Calculated properties

Q: What does HSE06 give for In4AlSb5 (I-4m2)?
A: The effective mass of electrons is 0.04 m_e.

Q: What does r²SCANh give for GaNbO4 (F-43m) (+0.75% uniaxial strain along [110])?
A: The theoretical Eg (direct) is 6.416 eV.

Task: estimate the HSE06 result for Cs₂SnHgBr₆ (R3̄) (+2.4% biaxial strain in the (0001) plane).
Answer: out-of-plane strain normal to (0001) -2.762 %

Task: estimate the HSE06 result for Sc2CuAl (Amm2).
Answer: average volume per atom 19.2 Å^3/atom

Task: estimate the PBEsol result for PtNiSi₂ (Pmc2₁).
Answer: E_form -0.66 eV atom⁻¹

Task: estimate the HSE06 result for Sc₃O (R3̄c) (remark: doubtful: it includes the strain energy of another functional's geometry).
Answer: E_form -1.50 eV atom⁻¹

Q: What does HSE06 give for HfV2C2N (P3m1) (remark: doubtful: it includes the strain energy of another functional's geometry)?
A: The E_form is -0.87 eV atom⁻¹.

Q: What does r²SCAN give for KBiW₂O₈ (I4̄)?
A: The effective mass of electrons is 0.98 m_e.

Q: What does HSE06 give for MgZn3Se3Te (P3m1) (+0.5% biaxial strain in the (11-20) plane)?
A: The a is 4.166 Å, the c is 13.67 Å, the ρ is 4.747 g/cm³, the mean nearest-neighbor separation is 2.514 Å, the shortest bond length from Se to its first coordination sphere is 2.476 Å and the longest Se–neighbour distance in the first coordination sphere is 2.599 Å.

Q: What does r²SCAN+D3(BJ) give for Cs₂KLa₃Te₆ (C2/m)?
A: The E_form is -1.75 eV atom⁻¹.

Task: estimate the HSE06+D3 result for PS (C2/c) (at 3 GPa).
Answer: longest P–neighbour distance in the first coordination sphere 2.317 Å and ΔV/V -18.81 %

Q: What does PBEsol give for SrMgNBr (R3̄m)?
A: The static dielectric constant is 17.2.

Task: estimate the r²SCAN result for GePb₅C₂ (Pmm2).
Answer: average volume per atom 26.2 Å^3/atom

Q: What does LDA give for Hg₂PCl₂ (C2/m)?
A: The E_form is -0.55 eV atom⁻¹.

Q: What does RPA@r²SCAN give for Li₂Bi₂O₂SSe (P4mm)?
A: The E_form is -1.24 eV atom⁻¹.

Q: What does r²SCAN give for BaSb₂B₂O₇ (R32)?
A: The average volume per atom is 13.8 Å^3/atom.

Task: estimate the LDA result for Mo₅As₂P₃ (P6̄m2).
Answer: electronic density of states near the Fermi level (within about 0.2 eV) 0.441 states/eV per atom

Task: estimate the PBEsol result for La₃CuAl₃Ge₂ (P6̄2m).
Answer: electronic density of states near the Fermi level (within about 0.2 eV) 0.533 states/eV per atom, isotropic shear modulus μ (Hill approximation) 38.53 GPa, modulus of elasticity (Hill average) 98.79 GPa, C11 99.39 GPa, C12 58.51 GPa and C13 57.69 GPa

Q: What does r²SCAN give for CrCo₂Al (I4/mmm)?
A: The a is 4.007 Å, the c is 5.661 Å, the ρ is 7.190 g/cm³, the mean nearest-neighbor separation is 2.453 Å and the average bond length from Cr to its 8 closest atoms is 2.453 Å.

Task: estimate the sX-LDA result for wurtzite GaP (P63mc) (+0.5% biaxial strain in the (11-20) plane).
Answer: theoretical Eg (direct) 1.783 eV
In experiments on GaP (P63mc), the band gap is 2.19 eV (nanostructure, film, 10 K, photoluminescence excitation).

Task: estimate the SevenNet-l3i5 (machine-learned potential) result for Cu₂MgSnS₂Se₂ (C2).
Answer: average volume per atom 22.9 Å^3/atom

Task: estimate the HSE06 result for Hf₃Ti₃MoW₂Cu₃ (Imm2).
Answer: theoretical band gap Eg 0.00 eV

Task: estimate the PBEsol result for ScNi₂Ge₂ (I4/mmm).
Answer: E_form -0.64 eV atom⁻¹

Task: estimate the r²SCAN result for Pb₆CdTe₇ (I4/mmm).
Answer: hole effective mass mh* harmonically averaged over directions 0.219 m_e